DFT results

We ran r²SCAN+D3 on orthorhombic calcium magnesium silicide (CaMgSi) (Pnma) and found that its theoretical band gap E$_{g}$ is 0.1 eV. In the lab, it shows a band gap of 0.26 eV (photoemission). When Ag2VI3O11 (Pbca) is calculated with B3LYP, the theoretical band gap E$_{g}$ is 3.0 eV. We ran HSEsol on monoclinic AsKSe$_{2}$ (Cc) and found that its theoretical band gap E$_{g}$ is 2.3 eV. When orthorhombic barium orthosilicate (Pnma) (r²SCAN-relaxed geometry) is calculated with CAM-B3LYP, the theoretical band gap E$_{g}$ is 9.7 eV. When M-type hexaferrite BaFe$_{12}$O$_{19}$ is calculated with r²SCAN+U, the theoretical band gap E$_{g}$ is 1.8 eV. We ran DFT (r2SCAN) on yellow-phase CsSnI3 (Pnma) and found that its theoretical band gap E$_{g}$ is 2.4 eV. We ran optB86b-vdW on chalcopyrite copper aluminum disulfide and found that its theoretical band gap E$_{g}$ is 1.8 eV. Experimentally, it has a band gap of 3.49 eV (300 K, optical). We ran B3LYP on monoclinic Ca$_{3}$O$_{9}$Si$_{2}$Zr (P2$_{1}$/c) and found that its theoretical band gap E$_{g}$ is 6.6 eV. When chalcopyrite AgGaSe2 (I-42d) is calculated with AM05, the theoretical band gap E$_{g}$ is 0.3 eV. Measurements on it find a band gap of 1.8 eV (chalcopyrite, 298 K, direct). When beta-Ga2Se3 (Cc) (on the r2SCAN structure) is calculated with mBJ, the theoretical band gap E$_{g}$ is 2.1 eV. In experiments on it, the band gap is 1.98 eV (β, 300 K, electrical). We ran HSE06 with spin-orbit coupling on rock-salt ytterbium telluride (structure from r2SCAN with the rVV10 vdW correction) and found that its theoretical band gap E$_{g}$ is 0.6 eV. When it is measured, the band gap is 2.0 eV. When rock-salt strontium sulfide is calculated with PBE0, the theoretical band gap E$_{g}$ is 4.2 eV. Experimentally, it has a band gap of 4.3 eV (rock salt, indirect). We ran r²SCAN0 on monoclinic BaGa$_{2}$Ge$_{2}$O$_{8}$ (P2$_{1}$/c) and found that its theoretical band gap E$_{g}$ is 6.6 eV. When lacunar spinel GaNb$_{4}$S$_{8}$ is calculated with HSEsol, the theoretical band gap E$_{g}$ is 0.0 eV. When GaNb4S8 (F-43m) is measured, the band gap is 0.13 eV (cubic lacunar spinel, single crystal, 300 K, infrared reflectivity). When pyrite-type NiS2 (Pa-3) is calculated with vdW-DF2, the theoretical band gap E$_{g}$ is 0.0 eV. Experimentally, it has a band gap of 0.27 eV (vaesite, 300 K, approximate value). We ran DFT-LDA on orthorhombic perovskite terbium scandate (remark: 4f levels left out) and found that its theoretical band gap E$_{g}$ is 4.5 eV. Experimentally, TbScO3 (Pnma) has a band gap of 5.61 eV (film, ellipsometry).